DFT results

the lanthanum zirconium sulfide La₂ZrS₅ (Pnma, orthorhombic) was studied in DFT-PBEsol, where its theoretical minimum direct energy gap equals 0.99 eV.
tin selenohypodiphosphate (P2₁/c, monoclinic) was studied in DFT-r2SCAN, where its theoretical minimum direct energy gap equals 1.66 eV. Measurements on it find a band gap of 1.73 eV (single crystal).
Within mTASK, lanthanum oxybromide (P4/nmm, tetragonal) (at the r²SCAN equilibrium geometry) is found to have a theoretical minimum direct energy gap of 5.50 eV. In the lab, it shows a band gap of 5.35 eV (powder, diffuse reflectance).
Na₃WO₄Cl (P4/nmm, tetragonal) (at the r²SCAN equilibrium geometry) was studied in G0W0 from PBE, where its theoretical minimum direct energy gap equals 7.40 eV.
Within CAM-B3LYP, alpha-TeO2 (P41212) (on the r2SCAN structure) is found to have a theoretical minimum direct energy gap of 7.17 eV. When it is measured, the smallest direct gap is 3.79 eV (alpha-TeO2 (paratellurite), powder, diffuse reflectance spectroscopy).
monoclinic lithium carbonate was studied in vdW-DF2, where its theoretical minimum direct energy gap equals 5.16 eV. When Li2CO3 (C2/c) is measured, the optical gap is 7.5 eV (roughly, between 7.1 and 7.6 eV by the onset's assumed shape, at 295 K, by reflection electron energy loss spectroscopy).
Within LC-ωPBE, antimony telluroiodide (C2/m, monoclinic) (structure relaxed with r2SCAN+rVV10) is found to have a theoretical minimum direct energy gap of 5.57 eV.
Within HSE06+D3, langbeinite-type thallium cadmium sulfate (remark: D3 may have made this false) is found to have a theoretical minimum direct energy gap of 6.08 eV.
Within HSE06+D3, tetragonal zircon BiVO4 (I41/amd) is found to have a theoretical minimum direct energy gap of 3.73 eV.
wurtzite-stannite Cu₂CdSiS₄ (at the r²SCAN equilibrium geometry) was studied in r2SCANh, where its theoretical minimum direct energy gap equals 2.16 eV. When it is measured, the band gap is 2.45 eV (orthorhombic).
LaVI5O16 (P21/c) was studied in r2SCANh, where its theoretical minimum direct energy gap equals 2.96 eV.
SrMgSnSe4 (Fdd2) (on the r2SCAN+rVV10 structure) was studied in G0W0 from r2SCAN, where its theoretical minimum direct energy gap equals 3.43 eV.
Within r2SCAN0, β-iron selenide (P4/nmm, tetragonal) is found to have a theoretical minimum direct energy gap of 2.45 eV.
Within QSGW, CsCl-type CsI (Pm-3m) (on the r2SCAN+rVV10 structure) is found to have a theoretical minimum direct energy gap of 7.16 eV. Experimentally, it has a band gap of 6.2 eV.
CsBiGeS₄ (P2₁/c, monoclinic) (structure relaxed with r2SCAN+rVV10) was studied in G0W0 from PBE, where its theoretical minimum direct energy gap equals 2.93 eV.
Within HSE06 with spin-orbit coupling, KPb2Cl5 (P21/c) (on the r2SCAN+rVV10 structure) (remark: it relaxed far from the starting structure) is found to have a theoretical minimum direct energy gap of 4.06 eV. Experimentally, it has a band gap of 4.79 eV (monoclinic).
Within an optimally tuned hybrid, α-lithium oxide (at the r²SCAN equilibrium geometry) is found to have a theoretical minimum direct energy gap of 8.94 eV.
K2AgIn3Se6 (C2/c) (on the r2SCAN+rVV10 structure) was studied in an optimally tuned hybrid with spin-orbit coupling, where its theoretical minimum direct energy gap equals 2.69 eV.
Within DD-RSH-CAM with spin-orbit coupling, cadmium tetraphosphide (P2₁/c, monoclinic) (at the r²SCAN equilibrium geometry) is found to have a theoretical minimum direct energy gap of 1.17 eV. Experiment gives it a band gap of 1.15 eV (monoclinic, polycrystal, thermal gap from electrical measurements, resistivity and Hall constant).
Within optB86b-vdW, the lithium barium gallium selenide LiBa₄Ga₅Se₁₂ (P4̄2₁c, tetragonal) is found to have a theoretical minimum direct energy gap of 1.77 eV.
the rhenium silicide Re₄Si₇ (Cm, monoclinic) was studied in r2SCAN0, where its theoretical minimum direct energy gap equals 1.24 eV. Measurements on ReSi1.75 (alloy, triclinic, P1) find a smallest direct gap of 0.36 eV (298 K, optical measurements).
Within DFT-HSE06, chromia (R3̄c, rhombohedral) (geometry optimized at the r²SCAN+U level) is found to have a theoretical minimum direct energy gap of 4.56 eV. Experimentally, Cr2O3 (corundum, R-3c) has a smallest direct gap of 3.2 eV (film, 300 K, UV-Vis-IR absorption).
spinel mercury chromium sulfide was studied in HSE06+D3 (remark: D3 may have made this false), where its theoretical minimum direct energy gap equals 1.10 eV. As measured, it has an optical gap of 1.4 eV (spinel, 298 K).
Within DFT-HSE06, geikielite (magnesium titanate) (R3̄, rhombohedral) (at the r²SCAN equilibrium geometry) is found to have a theoretical minimum direct energy gap of 5.33 eV. When MgTiO3 (R-3) is measured, the band gap is 3.7 eV (geikielite).
CsYTe₃O₈ (R3̄, rhombohedral) (at the r²SCAN equilibrium geometry) was studied in G0W0 from HSE06, where its theoretical minimum direct energy gap equals 5.74 eV.
Within r2SCAN0, potassium triniobate (Cmcm, orthorhombic) is found to have a theoretical minimum direct energy gap of 5.47 eV.
La3CuO2S3 (Pnma) was studied in HSE06+D3, where its theoretical minimum direct energy gap equals 1.80 eV.
Within G0W0 from r2SCAN, Li2ZnSnSe4 (Pc) (on the r2SCAN structure) is found to have a theoretical minimum direct energy gap of 3.15 eV. As measured, it has a band gap of 2.0 eV (monoclinic).
Within mBJ, alpha-magnesium antimonide (structure relaxed with r2SCAN+rVV10) is found to have a theoretical minimum direct energy gap of 1.81 eV.
Within QSGW, P-phase sodium niobate (at the r²SCAN equilibrium geometry) is found to have a theoretical minimum direct energy gap of 5.31 eV. Experimentally, NaNbO3 (Pbcm) has a smallest direct gap of 4.45 eV (295 K, spectroscopic ellipsometry).
the gallium vanadium sulfide GaV₄S₈ (F4̄3m, cubic) was studied in DFT-HSE06, where its theoretical minimum direct energy gap equals 1.42 eV. When GaV4S8 (F-43m) is measured, the band gap is 0.26 eV (cubic lacunar spinel, single crystal, 300 K, infrared reflectivity).
Within HISS, 1:2 ordered perovskite barium magnesium tantalate (at the r²SCAN equilibrium geometry) is found to have a theoretical minimum direct energy gap of 5.83 eV.